Computed values

Formula & Symmetry & System & Theory & Remark & Transverse sound velocity vt of the polycrystalline aggregate [km s⁻¹] & Debye temperature ΘD from the average sound velocity [K] & experimental value \\
\hline
BaSr₃O₃ & #46 & - & SevenNet-l3i5 (machine-learned potential) & - & 1.751 & 193.1 & - \\
CaSbO₃ & #12 & - & PBEsol & - & 3.160 & 443.5 & - \\
Hf₃V₃GeSi₂ & #189 & - & r2SCAN & - & 3.345 & 433.8 & - \\
Al2BiSbO8 & Immm & - & PBEsol & - & 4.003 & 601.1 & - \\
C40 niobium disilicide & #180 & - & PBEsol & - & 5.104 & 688.7 & Debye temperature 688 K (single crystal, from elastic constants by resonant ultrasound spectroscopy) \\
BaCo₃Cu₂ & #191 & - & HSE06 & - & 2.036 & 262.4 & - \\
MgNi₂Al & #194 & - & r2SCAN & - & 3.242 & 448.3 & - \\
Hf2SnGeO8 & Cmmm & - & SG4 & - & 3.616 & 530.8 & - \\
In₂Al₃As₄Sb & #44 & - & PBEsol & - & 2.582 & 289.0 & - \\
KHSe & #11 & - & HSE06 & doubtful: it relaxed to a cell whose proportions differ from the given one's by over 8% & 1.465 & 163.7 & - \\
Fe9Al2Pt & P-3m1 & - & PBEsol & - & 2.513 & 369.4 & - \\
SrPb2Se3 & Immm & - & PBEsol & - & 1.967 & 212.2 & - \\
Y₂ScAlO₆ & #12 & - & PBEsol & - & 3.864 & 576.0 & - \\
CoRhAl & P3m1 & - & PBEsol & - & 3.470 & 489.7 & - \\
PbMg5Se6 & C2/m & - & r2SCAN & - & 2.766 & 325.9 & - \\
Mn₂Co₄SiGe & #123 & - & HSE06 & - & 3.545 & 522.0 & - \\
ScLaSe₃ & #11 & - & HSE06 & - & 2.087 & 230.4 & - \\
AlIn₅P₆ & #157 & - & PBEsol & - & 2.749 & 314.6 & - \\
GaVSe₄ & #1 & - & PET-OMat-S (machine-learned potential) & - & 1.953 & 233.3 & - \\
UAsSe & P4/nmm & - & r2SCAN & - & 2.294 & 266.3 & - \\
ScLiAlSn & #47 & fixed ScAgAlSn cell & HSE12s & - & 3.426 & 416.2 & - \\
Li₄CdN₂ & #12 & - & PBEsol & doubtful: it relaxed to a cell whose proportions differ from the given one's by over 8% & 3.408 & 507.2 & - \\
Ag₂HgGeSeTe₃ & #39 & ordering with Cm symmetry, 42% of pairs unlike & PET-OMat-S (machine-learned potential) & - & 1.444 & 152.5 & - \\
CZGeS & #39 & - & PET-OMat-S (machine-learned potential) & - & 2.821 & 351.1 & Cu2ZnGeS4 (I-42m): Debye temperature 340 K (polycrystal, from elastic constants, from ultrasonic pulse-echo speeds of sound) \\